Simulation summary

When SiSn in P6₃/mmc is calculated with DFT (PBEsol), the density of states within about 0.2 eV of the Fermi level is 0.520 states/eV per atom and the mean Fermi velocity is 9.529 10⁵ m/s.
When NbP (I41md) is measured, the C44 is 109 GPa (tetragonal non-centrosymmetric, single crystal, 77 K, ultrasound pulse-echo). When NbP in I4₁md is calculated with PET-OMAD-S (machine-learned potential), the elastic constant C44 is 89.39 GPa, the Poisson's ratio (Hill average) is 0.278, the longitudinal speed of sound in a polycrystal is 6.733 km/s, the transverse speed of sound in a polycrystal is 3.735 km/s and the elastic Debye temperature is 496.0 K.
When trigonal Te in P3₁21 ((0001) in-plane biaxial strain of +3.6%) is calculated with PET-OMAD-S+D3(BJ) (machine-learned potential) (remark: doubtful: it relaxed to a cell whose proportions differ from the given one's by over 8%), the energy relative to the unstrained cell is -0.539 meV/atom and the mean in-plane stress, positive in tension is -0.171 GPa.
When TiNi in P4/nmm is calculated with DFT (LDA), the density of states at the Fermi level is 1.082 states/eV per atom and the mean Fermi velocity is 2.209 10⁵ m/s.
In experiments on GaP (F-43m) at ambient pressure, the density is 4.13 g/cm³ (theoretical density). In experiments on GaP (P63mc), a = 3.839, c = 6.34 Å (nanostructure, powder X-ray diffraction). When wurtzite GaP (at 2 GPa) is calculated with DFT (r2SCAN), the lattice constant a is 3.814 Å, the lattice constant c is 6.293 Å, the density is 4.219 g/cm³, the mean distance to the nearest neighbour is 2.341 Å and the mean distance from the P site to its 4 nearest neighbours is 2.344 Å.
When Fe5Mn3Pt2 in R-3m is calculated with DFT (PBE), the energy of formation is 0.07 eV per atom.
When Sn2Ge2SeS in P4mm is calculated with DFT (LDA), the volume is 21.3 Å³ per atom.
We ran rev-vdW-DF2 on SnPbSSe in Pm (uniaxial strain ε = -2.25% along [010]) and found that its lattice constant a is 4.438 Å, its lattice constant b is 4.105 Å, its lattice constant c is 11.74 Å, its density is 6.785 g/cm³, its mean distance to the nearest neighbour is 2.733 Å and its shortest distance from Sn to its first shell of neighbours is 2.593 Å.
When SrMnPbO4 in P212121 is calculated with DFT (r2SCAN), the theoretical gap between filled and empty bands at the mesh's k-points, which can be wider than the band gap (0 if under 0.1 eV) is 0.72 eV.
In the lab, Cd3P2 (P42/nmc) shows a formation enthalpy of -100.9 kJ/mol (298 K). When Cd₃P₂ in Pn3̄m is calculated with rSCAN (remark: doubtful: it includes the strain energy of another functional's geometry), the energy of formation is 0.07 eV per atom.
When GeSSe in P3m1 ((0001) in-plane biaxial strain of -2.4%) is calculated with PBE+D3, the energy relative to the unstrained cell is 11.19 meV/atom and the mean in-plane stress, positive in tension is -3.513 GPa.
Measurements on Ni3Fe (Pm-3m) find a = 3.552 Å (Cu3Au (L1_2) type, ordered state). We ran DFT (PBEsol) on L12 Ni3Fe in Pm-3m and found that its density is 9.023 g/cm³, its mean distance to the nearest neighbour is 2.471 Å, its lattice constant a is 3.495 Å and its mean distance from the Fe site to its 12 nearest neighbours is 2.471 Å.
When M′-type NdTaO₄ ((010) in-plane biaxial strain of -1%) is calculated with DFT (PBEsol), the largest spin moment on one atom is 2.809 μB and the mean in-plane stress, positive in tension is -3.123 GPa.
When a sheet of VSSe (on the lattice of MoSSe) is calculated with DFT (PBEsol), the net moment is 0.29 μB per atom.
We ran DFT (PBEsol) on Sc₂Hf₅ZrN₂ in Amm2 (-2.25% biaxial strain in (100), no Poisson relaxation) and found that its mean distance to the nearest neighbour is 2.329 Å, its shortest distance from Hf to its first shell of neighbours is 2.140 Å and its longest distance from Hf to its first shell of neighbours is 2.354 Å.
We ran DFT (PBEsol) on GaIn₆P₇ in R3m ((0001) in-plane biaxial strain of -1.6%) and found that its strain normal to the (0001) plane is 0.970 %.
When ZrVRe in Imma is calculated with DFT (r2SCAN) (remark: doubtful: it includes the strain energy of another functional's geometry), the energy of formation is -0.42 eV per atom.
When W4Mo3N7 in P-6m2 (P-6m2 order with 14% unlike pairs) is calculated with DFT (PBE), the density of states within about 0.4 eV of the Fermi level is 0.537 states/eV per atom.
When Bi₂RuAlO₆ in P4/mmm (at 8 GPa) is calculated with DFT (r2SCAN), the net moment is 0.13 μB per atom.
We ran PET-OMat-S (machine-learned potential) on TaSi₄C₅ in Cm and found that its shear modulus (Hill average) is 115.4 GPa, its Young's modulus (Hill average) is 290.2 GPa, its Poisson's ratio (Hill average) is 0.258, its longitudinal speed of sound in a polycrystal is 8.228 km/s, its transverse speed of sound in a polycrystal is 4.701 km/s and its elastic Debye temperature is 694.3 K.
When Mn2Te3 in R-3 is calculated with DFT (PBEsol), the net moment is 0.00 μB per atom.
When Ni₃Cu in I4/mmm is calculated with BLYP (remark: doubtful: it includes the strain energy of another functional's geometry), the energy of formation is 0.04 eV per atom.
We ran PBE+U on SrEr₂NiO₅ in P4/mbm and found that its volume is 13.0 Å³ per atom.
We ran PET-OMat-S (machine-learned potential) on TiMo₂CrB₄ in Amm2 and found that its lowest optical phonon at the zone centre (negative if imaginary) is 194.9 cm⁻¹.
We ran MACE-MPA-0+D3(BJ) (machine-learned potential) on Ti3VO8 in Cm (-2% biaxial strain in the (001) plane) and found that its energy relative to the unstrained cell is 8.351 meV/atom and its mean in-plane stress, positive in tension is -5.591 GPa.
When In₂SbAs in P4̄m2 is calculated with DFT (PBEsol), the volume is 31.1 Å³ per atom.
In the lab, TiO2 (phase not stated) shows a formation enthalpy of -944.7 kJ/mol (298 K). When TiO₂ in P3₁21 is calculated with DFT (PBEsol), the energy of formation is -3.04 eV per atom.
We ran GFN1-xTB (tight binding) on hexagonal-diamond Ge (+1.5% shear, axes [11̄00] and [0001]) and found that its lowest optical phonon at the zone centre (negative if imaginary) is 49.15 cm⁻¹.
When TaTi4C5 in R-3m (+1.5% biaxial strain in the (0001) plane) is calculated with DFT (PBE), the density of states within about 0.2 eV of the Fermi level is 0.214 states/eV per atom.
When Mg₄Zn₄S₅Se₃ in R3m ((0001) in-plane biaxial strain of -3%) is calculated with DFT (PBEsol), the lattice constant a is 3.834 Å, the lattice constant c is 79.91 Å, the density is 3.701 g/cm³, the mean distance to the nearest neighbour is 2.371 Å, the shortest distance from S to its first shell of neighbours is 2.302 Å and the longest distance from S to its first shell of neighbours is 2.443 Å.
When C (diamond, Fd-3m) at ambient pressure is measured, the band gap is 5.5 eV (298 K). We ran DFT (PBEsol) on C in Fd3̄m (at 8 GPa) and found that its theoretical band gap is 4.07 eV.
When HfZr₃O₈ in Pmm2 is calculated with HSE06@PBE, the theoretical band gap is 6.16 eV.